In the lab, CrFeCoSi (alloy, Fm-3m) shows a saturation moment per atom of 0.705 μB (saturation magnetization). r²SCAN gives CrFeCoSi [F-43m] a largest atomic magnetic moment of 1.75 Bohr magnetons, a magnetization of 0.81 T, a magnitude of the spin polarization at the Fermi level of 100 % and a lowest energy among non-FM spin configurations, referenced to FM of 40 meV per magnetic atom.
r²SCAN gives KEuMn2O6 [P4/mmm] a largest atomic magnetic moment of 6.07 Bohr magnetons and a magnitude of the spin polarization at the Fermi level of 98 %.
HSE06 predicts that RbCuHgF6 [F-43m] has a largest atomic magnetic moment of 1.27 Bohr magnetons, a magnetization of 0.00 T and a lowest energy among non-FM spin configurations, referenced to FM of -28 meV per magnetic atom.
r²SCAN predicts that BaPbTc2O6 [Fm-3m] has a largest atomic magnetic moment of 1.50 Bohr magnetons, a magnetization of 0.00 T and a lowest energy among non-FM spin configurations, referenced to FM of -406 meV per magnetic atom.
When MoF3 (rhombohedral VF3 type, R-3c) is measured, the ordered moment is 3 μB (for Mo, approximate, neutron diffraction). HSE06 gives molybdenum trifluoride [Pm-3m] a largest atomic magnetic moment of 1.71 Bohr magnetons, a magnetization of 0.00 T and a lowest energy among non-FM spin configurations, referenced to FM of -136 meV per magnetic atom.
r²SCAN gives MnNi2Zn [Fm-3m] a largest atomic magnetic moment of 3.63 Bohr magnetons, a magnetization of 1.22 T, a magnitude of the spin polarization at the Fermi level of 26 % and a lowest energy among non-FM spin configurations, referenced to FM of 36 meV per magnetic atom.
r2SCAN+rVV10 gives V4Se9Br4 [P4/nmm] a largest atomic magnetic moment of 1.48 Bohr magnetons, a magnetization of 0.00 T and a lowest energy among non-FM spin configurations, referenced to FM of -90 meV per magnetic atom.
GGA-PBE predicts that Ba3NiO4 [R-3c] has a largest atomic magnetic moment of 1.22 Bohr magnetons, a magnetization of 0.16 T and a lowest energy among non-FM spin configurations, referenced to FM of 1 meV per magnetic atom.
r²SCAN gives MnRu [Pm-3m] a largest atomic magnetic moment of 3.41 Bohr magnetons, a magnetization of 1.37 T, a magnitude of the spin polarization at the Fermi level of 62 % and a lowest energy among non-FM spin configurations, referenced to FM of 28 meV per magnetic atom.
r2SCAN+rVV10 predicts that K2NiO2 [I4/mmm] has a largest atomic magnetic moment of 1.29 Bohr magnetons, a magnetization of 0.00 T and a lowest energy among non-FM spin configurations, referenced to FM of -8 meV per magnetic atom.
r2SCAN+U+rVV10 predicts that VMoO3 [R3c] has a largest atomic magnetic moment of 1.61 Bohr magnetons, a magnetization of 0.00 T and a lowest energy among non-FM spin configurations, referenced to FM of -97 meV per magnetic atom.
r2SCAN+U predicts that double perovskite Ca2CrWO6 has a largest atomic magnetic moment of 2.36 Bohr magnetons, a magnetization of 0.00 T and a lowest energy among non-FM spin configurations, referenced to FM of -32 meV per magnetic atom.
Measurements on MnO (Fm-3m) find an ordered moment of 5 μB (for Mn, neutron diffraction). r2SCAN+U predicts that MnO [P63/mmc] has a largest atomic magnetic moment of 4.24 Bohr magnetons, a magnetization of 0.00 T and a lowest energy among non-FM spin configurations, referenced to FM of -89.2 meV per magnetic atom.
Measurements on LiMnO2 (Pmmn) find an ordered moment of 3.69 μB (for Mn, at 11 K, by neutron diffraction, on a powder). r²SCAN predicts that orthorhombic lithium manganese(III) oxide has a largest atomic magnetic moment of 3.16 Bohr magnetons, a magnetization of 0.00 T and a lowest energy among non-FM spin configurations, referenced to FM of -132.7 meV per magnetic atom.
Measurements on Co2MnGe (Fm-3m) find an ordered moment of 3.25 μB (for Mn, XMCD) and a saturation magnetisation of 1.259 T (L21). r²SCAN gives full-Heusler Co2MnGe a largest atomic magnetic moment of 3.17 Bohr magnetons, a magnetization of 1.27 T, a magnitude of the spin polarization at the Fermi level of 80 % and a lowest energy among non-FM spin configurations, referenced to FM of 150 meV per magnetic atom.
r²SCAN predicts that CuMnO3 [Cm] has a largest atomic magnetic moment of 2.41 Bohr magnetons, a magnetization of 0.51 T and a lowest energy among non-FM spin configurations, referenced to FM of -7 meV per magnetic atom.